Calculated properties

Compound  Space group  System  Theory  Remark  Result  lab value
LiRh$_4$Au$_2$Cd  Pmmm  -  DFT (PBE)  doubtful: it includes the strain energy of another functional's geometry  ΔH$_f$ 0.18 eV atom⁻¹  -
ScGe$_2$SbTe$_5$  P3m1  (0001) plane strained biaxially by -0.75%  rev-vdW-DF2  -  calculated band gap 0.42 eV  -
TiCr$_3$O$_6$  R3  -  rev-vdW-DF2+U  doubtful  net magnetic moment μ 0.20 μB per atom  -
Ga5As4Sb  I-4m2  -  PET-OMAD-S (machine-learned potential)  -  G$_H$ 35.29 GPa; isotropic Young's modulus in the Voigt–Reuss–Hill (VRH) scheme 88.21 GPa; second-order elastic constant C$_{11}$ 112.3 GPa; second-order elastic constant C$_{12}$ 21.02 GPa; second-order elastic constant C$_{13}$ 42.93 GPa; second-order elastic constant C$_{33}$ 90.69 GPa  -
Pt$_5$Rh$_3$  I4/mmm  (001) plane strained biaxially by +0.5%  DFT (r2SCAN)  -  volume per atom 14.8 Å3/atom  -
YNbN$_2$S  P-6m2  -0.5% uniaxial strain parallel to [0001]  DFT (PBEsol)  -  average transverse strain 0.129 %  -
ordered Ge$_{0.8}$Si$_{0.2}$  Imma  ε$_{biax}$ = -2.25% in the (010) plane, all other strains zero  DFT (PBEsol)  -  E$_{strain}$ 13.94 meV/atom; mean in-plane stress σ$_∥$ (positive = tensile) -4.621 GPa  -
cubic tungsten trioxide  -  (001) plane strained biaxially by -0.75%  DFT (PBEsol)  -  volume per atom 13.5 Å3/atom  unstrained WO3 (P21/c): volume = 13.24 Å³/atom (diffraction)
Ni$_2$SO  P4/mmm  -  DFT (PBEsol)  doubtful  density ρ 6.399 g cm⁻³; average nearest-neighbour interatomic distance 2.186 Å; a 3.133 Å; c-axis lattice parameter 4.373 Å; mean Ni-site bond distance (CN = 6) 2.206 Å  -
NaP  P4/mmm  -  MACE-MPA-0 (machine-learned potential)  -  second-order elastic constant C$_{44}$ 14.20 GPa; ν (Hill average) 0.277; longitudinal sound velocity v$_l$ (polycrystalline) 5.399 km s⁻¹; transverse acoustic velocity v$_T$ in polycrystalline form 2.997 km s⁻¹; Debye temperature from elastic constants 376.6 K  -
CrCo$_3$C$_3$  P6$_3$/mmc  -  DFT (PBE)  -  volume per atom 9.0 Å3/atom  -
beta-magnesium arsenide  P-3m1  (10-10) plane strained biaxially by +2%  PET-MAD-S 1.6+D3(BJ) (machine-learned potential)  -  E$_{strain}$ 4.878 meV/atom; mean in-plane stress σ$_∥$ (positive = tensile) 1.825 GPa  -